DFT results

titanyl fluoride (P4/mbm)
functional: r2SCAN+rVV10
theoretical electronic band gap: 2.68 eV
expt.: TiOF2 (cubic, Pm-3m): band gap = 2.97 eV (powder, UV-Vis diffuse reflectance)

Li₂AlRhS₄ (lithium aluminum rhodium sulfide) (P2₁/m)
functional: HSE06
theoretical electronic band gap: 1.14 eV

YCrAs2 (R-3m)
functional: PBE
theoretical electronic band gap: 0.00 eV

SrAuAs (strontium gold arsenide) (P6₃/mmc)
functional: HSE06
theoretical electronic band gap: 0.00 eV

TlYTe₂ (thallium yttrium telluride) (R3̄m)
functional: DD-r2SCANH with spin-orbit coupling
theoretical electronic band gap: 1.14 eV

WMo₂N₂ (tungsten molybdenum nitride) (I4/mmm)
functional: PBE
theoretical electronic band gap: 0.00 eV

orthorhombic barium vanadium trisulfide
functional: HSE06+D3
theoretical electronic band gap: 1.57 eV

chalcopyrite magnesium germanium diarsenide
functional: r2SCAN+rVV10
theoretical electronic band gap: 1.26 eV

dithallium oxide (R3̄m)
functional: HSE06
theoretical electronic band gap: 0.76 eV

Cs2TlAsBr6 (Fm-3m)
functional: HSE06
theoretical electronic band gap: 1.52 eV

NaSrP (sodium strontium phosphide) (P6̄2m)
functional: r2SCANh
theoretical electronic band gap: 2.25 eV

RbBe3O2N (Amm2)
functional: HSE06
theoretical electronic band gap: 2.43 eV